{"formula": "B4P2AsSb", "sg": "R3m, no. 160", "case": "under 12 GPa", "xc": "PBEsol", "remark": "doubtful: the gap is so narrow that the bands may be crossed or inverted", "calculated smallest direct gap [eV]": 1.883}
{"formula": "Ga3AlP4", "sg": "R3m, no. 160", "case": "uniaxial strain ∥ [0001]: -0.8%", "xc": "r2SCAN", "calculated smallest direct gap [eV]": 2.070}
{"formula": "ZnTe", "sg": "F-43m", "observed": "band gap = 2.39 eV (2 K)", "xc": "HSE06", "calculated smallest direct gap [eV]": 2.236}
{"formula": "CdZn2O3", "sg": "P6_3mc, no. 186", "case": "cell parameters taken from MgZn2O3", "xc": "LDA", "calculated smallest direct gap [eV]": 0.197}
{"formula": "MgZnO2", "sg": "P4/mmm, no. 123", "case": "uniaxial strain ∥ [110]: -1%", "observed": "MgZnO2 (alloy, P63mc): band gap = 4.5 eV (film)", "xc": "r2SCANh", "calculated smallest direct gap [eV]": 4.577}
{"formula": "strontium oxide (SrO)", "sg": "P6_3/mmc, no. 194", "case": "starting from the wurtzite structure", "observed": "SrO (NaCl type, Fm-3m): smallest direct gap = 5.79 eV (single crystal, 2 K, direct gap at X point)", "xc": "QSGW", "calculated smallest direct gap [eV]": 5.595}
{"formula": "RbBrF2", "sg": "P6_3/mmc, no. 194", "case": "biaxially strained by +2% in the (0001) plane", "xc": "PBEsol", "calculated smallest direct gap [eV]": 2.873}
{"formula": "Cs3Au3P2", "sg": "R-3m, no. 166", "xc": "DD-PBE0", "calculated smallest direct gap [eV]": 2.071}
{"formula": "SiC", "sg": "P-6m2", "case": "+1% uniaxial strain along [11-20]", "observed": "unstrained SiC (3C, F-43m): smallest direct gap = 6.0 eV (298 K)", "xc": "ωB97X", "calculated smallest direct gap [eV]": 7.290}
{"formula": "InCdF3", "sg": "Pm-3m, no. 221", "case": "cell parameters taken from InZnF3", "xc": "r2SCAN", "calculated smallest direct gap [eV]": 3.426}
{"formula": "Ba2CdGa2O6", "sg": "C2/m, no. 12", "xc": "r2SCAN+D3(BJ)-ATM", "calculated smallest direct gap [eV]": 2.297}
{"formula": "In2AlP3", "sg": "C2221", "xc": "rSCAN", "calculated smallest direct gap [eV]": 1.833}